Crystal  Space group  Case  Method  Remark  Result  measured
tetragonal BaO2  I4/mmm  +1.5% uniaxial strain along [001]  hybrid DFT (HSE06)  -  calculated minimum direct band gap 3.805 eV  -
rhombohedral Zn3CaS2Se2  R3m  -  hybrid DFT (HSE06)  -  calculated minimum direct band gap 2.243 eV; hole effective mass mh* harmonically averaged over directions 0.662 m0; c11 84.44 GPa; c12 39.98 GPa; c13 34.47 GPa; c33 117.6 GPa  -
tetragonal Ag2TeI4  I4/m  biaxially strained by -1.6% in the (100) plane  hybrid DFT (HSE06)  -  calculated minimum direct band gap 2.429 eV; strain energy per atom 1.340 meV/atom; mean in-plane stress (negative in compression) -0.349 GPa  -
monoclinic Mg3CaSe4  Cm  at 3 GPa  hybrid DFT (HSE06)  -  calculated minimum direct band gap 2.796 eV  -
rock-salt PbSe  Fm-3m  +3.6% shear strain between [001] and [110]  hybrid DFT (HSE06)  -  calculated minimum direct band gap 0.761 eV; strain energy per atom 2.260 meV/atom; shear stress σs 0.685 GPa  unstrained PbSe (rocksalt, Fm-3m): smallest direct gap 0.29 eV (300 K)
CaAl2Si2-type BaCd2As2  P-3m1  at 2 GPa  r2SCANh  -  calculated minimum direct band gap 1.276 eV  BaCd2As2 (P-3m1) at ambient pressure: band gap 0.73 eV (powder, photoluminescence)
tetragonal SrCs2F4  I4/mmm  biaxially strained by +1% in the (001) plane  HISS+SOC  -  calculated minimum direct band gap 8.601 eV; strain energy per atom 1.006 meV/atom; mean in-plane stress (negative in compression) 0.654 GPa  -
ZnZrO3  Pnma  -  optB88-vdW  -  calculated minimum direct band gap 3.111 eV  -
wurtzite GaAs  P63mc  -  hybrid DFT (HSE06)  -  calculated minimum direct band gap 1.347 eV  GaAs (F-43m): band gap 1.4 eV (300 K)
monoclinic ZnMg3CdS2Te3  Cm  biaxially strained by -0.8% in the (001) plane  HISS  -  calculated minimum direct band gap 2.577 eV  -
orthorhombic GeSnO4  Cmmm  -  hybrid DFT (HSE06)  -  calculated minimum direct band gap 2.928 eV  -
monoclinic Pb2Na2S3  C2/m  uniaxial [001] strain of +0.75%  HSE12  -  calculated minimum direct band gap 2.311 eV  -
Cd3S2Te  P3m1  -  HSEsol  -  calculated minimum direct band gap 0.632 eV  -
rhombohedral Zn4Mg4S5Se3  R3m  -  r2SCAN+D3(BJ)  -  calculated minimum direct band gap 2.375 eV  -
3C-SiC  F-43m  biaxially strained by +1% in the (110) plane  AK13  -  calculated minimum direct band gap 5.082 eV  unstrained SiC (3C, F-43m): smallest direct gap 6.0 eV (298 K)
monoclinic Cu2SiS3  -  -  evGW0@r2SCAN  -  calculated minimum direct band gap 2.106 eV  band gap 2.56 eV (powder)
hexagonal GaInZn4O7  P63/mmc  uniaxial [1-100] strain of +3%  hybrid DFT (HSE06)  -  calculated minimum direct band gap 2.717 eV  -
orthorhombic S  C2221  biaxially strained by -0.75% in the (001) plane  DD-RSH-CAM  -  calculated minimum direct band gap 3.496 eV  -
rhombohedral PtNa2I6  R-3  uniaxial [11-20] strain of -1.5%  HSE06+D3(BJ)  -  calculated minimum direct band gap 2.026 eV; strain energy per atom 0.537 meV/atom; uniaxial stress (tension positive) -0.355 GPa  -
cubic BaSr3S4  Pm-3m  -  r2SCAN+D4+SOC  -  calculated minimum direct band gap 2.653 eV  -
monoclinic Y2TeSeF2  C2/m  biaxially strained by +1% in the (010) plane  hybrid DFT (HSE06)  -  calculated minimum direct band gap 1.589 eV  -
CaCdOTe  P63mc  -  SG4  -  calculated minimum direct band gap 0.507 eV  -
Ba6HfO8  Fm-3m  -  evGW0@r2SCAN  -  calculated minimum direct band gap 3.935 eV  -
CdHgZn2S4  P-42m  -  r2SCANh  -  calculated minimum direct band gap 1.955 eV  -
trigonal SnPAsO6  P312  using the SnVAsO6 cell parameters  HISS  doubtful  calculated minimum direct band gap 2.344 eV  -
orthorhombic K5H4I  Immm  -  r2SCANh  -  calculated minimum direct band gap 4.505 eV  -
hexagonal ZnBaBO3F  P-6  biaxially strained by +3% in the (11-20) plane  RS-DDH  -  calculated minimum direct band gap 7.354 eV  -
monoclinic BiSbSeTe2  P2/m  -  HSE06+D3(BJ)  -  calculated minimum direct band gap 0.204 eV  -
rhombohedral YLi2RbCl6  R-3  shear strain of +5.4% between the [0001] and [1-100] directions  TASK  -  calculated minimum direct band gap 7.075 eV  -
cubic Sc2CaO4  Fd-3m  -  hybrid DFT (HSE06)  -  calculated minimum direct band gap 5.802 eV  -
MgSiPBi  I212121  -  r2SCAN+D4+SOC  -  calculated minimum direct band gap 0.238 eV  -
LaAsO3  R3m  -  PBEsol+D3(BJ)  -  calculated minimum direct band gap 4.174 eV  -